Computed values

GGA-PBE run on LuPb2TaO6 in R3 finished: ρ = 9.151 g/cc, average distance from each atom to its closest neighbor = 2.119 Å, a-axis lattice constant = 5.982 Å, lattice parameter c = 15.22 Å, average distance from the Lu site to its 6 nearest neighbors = 2.264 Å
PET-OMat-S (machine-learned potential) run on Ge3Sn3N8 in Pm finished: ΔH_f = 0.13 eV/atom
CHGNet 0.3.0 (machine-learned potential) run on MgCr2O4 in Cmc21, -1% uniaxial strain along [001] finished: volume = 9.8 Å3/atom [experiment: unstrained MgCr2O4 (Fd-3m): volume 10.32 Å³/atom (293 K, diffraction)]
BLYP run on Fe2CoPd5 in P4/mmm, -1.5% biaxial strain in the (100) plane finished: N(E) within ~0.2 eV of E_F = 0.683 states/eV per atom, spin polarization near E_F = -61.43 %, largest local spin magnetic moment μ_spin = 3.138 μB
PET-OMAD-S (machine-learned potential) run on BeGeBi2 in P3m1 finished: volume = 27.6 Å3/atom
GGA-PBE run on ZrNbCN in P4mm, +1.5% biaxial strain in the (001) plane finished: calculated band gap E_g = 0.00 eV
GGA-PBEsol run on ZrMoN2 in P-3m1, +2% uniaxial strain along [0001], other dimensions held finished: average distance from each atom to its closest neighbor = 2.223 Å, distance from zirconium to the closest atom in its first coordination shell = 2.314 Å, distance from Zr to its farthest first-shell neighbor = 2.314 Å
r²SCAN run on Ni4GeSi in P-6m2 finished: ΔH_f = -0.36 eV/atom